Computed values

Compound  Space group  Case  Functional  Remark  Result  measured
ordered Cd0.25Zn0.75Te  P3m1  uniaxial [0001] strain of +0.5%  GGA-PBE  -  a-axis lattice constant 4.416 Å; c-axis lattice parameter 14.68 Å; density 5.484 g/cm^3; nearest-neighbor distance averaged over all atoms 2.698 Å; shortest Cd–neighbor distance in the first coordination shell 2.799 Å; distance from Cd to its farthest first-shell neighbor 2.845 Å  -
YGa2Al3N6  P3m1  -  GGA-PBE  -  electron band mass 0.25 mₑ  -
CrV3O6  R3  -  GGA-PBE  -  cell volume per atom 10.0 A^3/atom  -
Pd2Co3  R-3m  (001) plane strained biaxially by -0.8%  GGA-PBEsol  -  density of states within about 0.2 eV of the Fermi energy 0.975 states/eV per atom; spin polarization near the Fermi level -66.64 %; maximum spin magnetic moment on a single atom 1.878 μ_B; E(ε) − E(0) 2.268 meV atom⁻¹; mean in-plane normal stress in the tension-positive convention -3.744 GPa  -
tetragonal BaTiO3  P4mm  (001) plane strained biaxially by -3.6%, remaining dimensions unchanged  GGA-PBE  -  E(ε) − E(0) 46.17 meV atom⁻¹; mean in-plane normal stress in the tension-positive convention -16.40 GPa  -
ordered TiS0.25Se1.75  P3m1  -  GFN1-xTB (tight binding)  doubtful: it relaxed to a cell whose proportions differ from the given one's by over 8%  density of states within about 0.4 eV of the Fermi energy 1.323 states/eV per atom  -
Cd6SSe5  P3m1  -  GGA-PBE  -  ΔHf -0.63 eV/atom  -
Ti3WSi8  Amm2  uniaxial [100] strain of +1%  GGA-PBE  -  cell volume per atom 14.3 A^3/atom  -
Mn2AlAs3  P-6m2  under an applied pressure of 3 GPa  GGA-PBEsol  -  maximum spin magnetic moment on a single atom 2.683 μ_B  -
CuCo2AlO4  C2/m  -  GGA-PBEsol  -  a-axis lattice constant 11.50 Å; cell length b 2.837 Å; c-axis lattice parameter 4.885 Å; density 5.732 g/cm^3; nearest-neighbor distance averaged over all atoms 1.875 Å; lattice angle β of the conventional cell 98.09 °  -
CdGe2I6  P-3m1  -  HSE06@PBE  -  calculated band-gap energy 2.52 eV  -
Li2CoCl4  Cmmm  (001) plane strained biaxially by -4.5%  MACE-MPA-0 (machine-learned potential)  -  cell volume per atom 18.4 A^3/atom  -
B2 TiFe  -  under an applied pressure of 8 GPa  GGA-PBE  -  cell volume per atom 12.4 A^3/atom  TiFe (Pm-3m) at ambient pressure: volume 13.18 Å³/atom (diffraction)
ordered AlAs0.5Sb0.5  P4/mmm  under an applied pressure of 1 GPa  PET-OMAD-S (machine-learned potential)  -  cell volume per atom 20.3 A^3/atom  -
CsCl-type RuAl  -  uniaxial [001] strain of -1.6%  GGA-PBEsol  -  lowest optical-branch frequency at the BZ center (negative for an imaginary mode) 323.3 cm-1  -
BaLi2  P6/mmm  same cell size and shape as BaAu2  GGA-PBEsol  -  density of states within about 0.2 eV of the Fermi energy 0.747 states/eV per atom; average band velocity magnitude at EF 3.706 10⁵ m/s  -